Simulation summary

Q: What does DFT-LDA give for InScYN₃ in P3m1?
A: The mean electronic dielectric constant ε_∞ is 9.566, the orientationally averaged refractive index in the long-wavelength limit is 3.093 and the optical anisotropy Δn (n_e − n_o) is -0.060.

Q: What does r²SCAN give for ε-TaN in P-62m (under biaxial strain of +1% in the (0001) plane) (remark: doubtful)?
A: The average DOS within approximately ±0.2 eV of the Fermi level is 0.086 states/eV per atom.

Task: estimate the GGA-PBE result for Mo in Im-3m.
Answer: volume 16 Å3/atom
When it is measured, the volume is 15.58 Å³/atom (diffraction).

Task: estimate the GGA-PBE result for V₂PtP₂Br₂ in C2/m (uniaxial strain ∥ [100]: -2%).
Answer: volume 19 Å3/atom

Q: What does GGA-PBEsol give for Ti6AlSiC4 in P-6m2 (+3% biaxial strain in the (0001) plane) (remark: doubtful: the average over energy may be far from the value at the Fermi level itself, and can even change the other way)?
A: The average DOS within approximately ±0.4 eV of the Fermi level is 0.321 states/eV per atom.

Task: estimate the SevenNet-0 (machine-learned potential) result for Ti₂ZnNiO₆ in R3 (uniaxial strain ∥ [1-100]: -3%).
Answer: strain energy per atom 5.300 meV/atom and uniaxial stress (tension positive) -5.403 GPa

Q: What does PET-OMat-S (machine-learned potential) give for Pt₃ReSSe₇ in P3m1 (remark: doubtful: it includes the strain energy of another functional's geometry)?
A: The enthalpy of formation is -0.3 eV per atom.

Q: What does GGA-PBE give for H₄MgO₂Cl₂ in C2/m?
A: The average distance from the Mg site to its 2 nearest neighbors is 2.037 Å.

Q: What does GGA-PBEsol give for ordered In₀.₅Ga₀.₅As in P3m1 (remark: without LO-TO splitting)?
A: The top zone-centre optical mode is 248 cm^-1.

Q: What does r2SCAN+rVV10 give for TiZrPb₂O₆ in P4mm (remark: without LO-TO splitting)?
A: The top zone-centre optical mode is 806 cm^-1.

Q: What does r2SCAN+D3(BJ) give for Sn5ZnO6 in Pmm2 (+2% uniaxial strain along [010])?
A: The conduction-band effective mass is 0.41 m₀.

Task: estimate the GGA-PBEsol result for SnTi₂SiO₈ in Pmmm.
Answer: reciprocal of the direction-averaged inverse hole effective mass 1.864 m₀

Task: estimate the GGA-PBE result for TaSbS₅ in Pm.
Answer: mass density 3.015 g/cm³, mean nearest-neighbor separation 2.321 Å, a 6.797 Å, b 3.749 Å, lattice parameter c 10.03 Å and interaxial angle β in the conventional cell 93.36 deg

Q: What does HSE06@PBE give for ordered Mg₀.₂₅Cd₀.₇₅S in Pm (constrained to the MgZn₃S₄ lattice)?
A: The theoretical E_g (direct) is 2.760 eV.

Q: What does AM05 give for AlInGa2Sb4 in P-4m2 (-1.5% biaxial strain in the (100) plane)?
A: The strain energy per atom is 4.504 meV/atom and the average in-plane normal stress (+ tensile, − compressive) is -1.592 GPa.

Q: What does PBE+D3(BJ) give for PtVTe₄ in C2/m (uniaxial strain ∥ [001]: -0.75%)?
A: The volume is 25 Å3/atom.

Q: What does r²SCAN give for HgZnMgTe₃ in Imm2 (under biaxial strain of +2% in the (001) plane)?
A: The volume is 33 Å3/atom.

Q: What does GGA-PBE give for NbW in Cmmm (at 6 GPa)?
A: The largest Nb–ligand distance in the first coordination shell is 2.789 Å and the change in cell volume is -2.400 %.

Task: estimate the GGA-PBEsol result for W7Ta in P-4m2 (remark: doubtful).
Answer: average DOS within approximately ±0.2 eV of the Fermi level 0.440 states/eV per atom

Task: estimate the GGA-PBE result for ordered W₀.₅Mo₀.₅O₃ in Pmm2 (under biaxial strain of -1.2% in the (001) plane) (remark: doubtful).
Answer: strain energy per atom 5.305 meV/atom

Q: What does PW91 give for NiAs-type NiTe in P63/mmc (+1% biaxial strain in the (0001) plane) (remark: without LO-TO splitting)?
A: The top zone-centre optical mode is 184 cm^-1.

Task: estimate the PBE+U result for Co₆YLiO₈ in R3.
Answer: a 8.261 Å and lattice parameter c 9.007 Å

Task: estimate the PET-OMat-S (machine-learned potential) result for rutile TiO2 in P42/mnm (remark: without LO-TO splitting).
Answer: top zone-centre optical mode 769 cm^-1
In experiments on it, the highest zone-centre phonon is 826 cm⁻¹ (rutile, Raman).

Q: What does GFN1-xTB (tight binding) give for In₆NP₅ in C222?
A: The K_0 is 67 GPa.

Q: What does rev-vdW-DF2 give for ZnCdSSe in P-6m2?
A: The volume is 26 Å3/atom.

Q: What does PET-MAD-S 1.6 (machine-learned potential) give for Sc4InN5 in R-3m?
A: The volume is 12 Å3/atom.

Task: estimate the r2SCAN+rVV10 result for AlPSe₃ in R-3 (constrained to the FePSe₃ lattice).
Answer: mean nearest-neighbor separation 2.349 Å and average distance from the Al site to its 6 nearest neighbors 2.499 Å

Task: estimate the SevenNet-l3i5 (machine-learned potential) result for α′-FeCo (uniaxial strain ∥ [001]: +1.6%).
Answer: volume 11 Å3/atom
Experiment gives unstrained FeCo (Pm-3m) a volume of 11.66 Å³/atom (diffraction).

Task: estimate the PET-MAD-S 1.6 (machine-learned potential) result for a sheet of RuOCl2 (remark: without LO-TO splitting).
Answer: top zone-centre optical mode 852 cm^-1

Q: What does MACE-MPA-0 (machine-learned potential) give for tetragonal rutile SnO₂ (under +2.4% shear between [001] and [100]) (remark: without LO-TO splitting)?
A: The top zone-centre optical mode is 707 cm^-1.
Experiment gives unstrained SnO2 (rutile, P42/mnm) a highest zone-centre phonon of 777 cm⁻¹ (single crystal, B2g mode).

Q: What does DFT-LDA give for Zn₄PdPtLi₂ in R-3m (uniaxial strain ∥ [11-20]: -3%)?
A: The volume is 13 Å3/atom.

Task: estimate the r2SCAN+SOC result for double perovskite LiSr2ReO6 in Fm-3m (+3% uniaxial strain along [111], other dimensions held).
Answer: conduction-band effective mass 1.06 m₀